Calculated properties

## W3O6(BO3)2 in Cm
r2SCAN results
mean atomic volume: 14 Å³/atom

## AgSbI₄ in C2/m
HSE06+D3 results
mean atomic volume: 35 Å³/atom

## tetragonal LaBiOS₂
rev-vdW-DF2 results
mean atomic volume: 23 Å³/atom

## YAsPoTe₃ in P4mm
r2SCAN+D4 results
mean atomic volume: 30 Å³/atom

## NaAlSiS₄ in I-4
LDA results
mean atomic volume: 21 Å³/atom

## MgPtI₆ in P-31m
optB86b-vdW results
mean atomic volume: 36 Å³/atom

## Ba₃Pd in P-3m1
r2SCAN results
mean atomic volume: 52 Å³/atom

## Li₂MoF₅ in C2/m
r2SCAN+U results
mean atomic volume: 12 Å³/atom

## Pb2BrCl3 in R3m
r2SCAN+rVV10 results
mean atomic volume: 29 Å³/atom

## Li₂HgSnSe₄ in I-42m
r2SCAN+rVV10 results
mean atomic volume: 26 Å³/atom

## PbPtSe in P2₁3
r2SCAN results
mean atomic volume: 22 Å³/atom

## Lu₂TeS₂ in Immm
r2SCAN results
mean atomic volume: 28 Å³/atom

## LiLuCl4 in I41/a
r2SCAN+D4 results
mean atomic volume: 22 Å³/atom

## Mg6Ta2SiC in P3m1
r2SCAN results
mean atomic volume: 19 Å³/atom

## Na₃BP₂ in C2/m
r2SCAN+rVV10 results
mean atomic volume: 22 Å³/atom
experiment: Na3BP2 (P21/c): volume 23.12 Å³/atom (diffraction)

## Th₂SnO₂ in I4/mmm
PBEsol results
mean atomic volume: 20 Å³/atom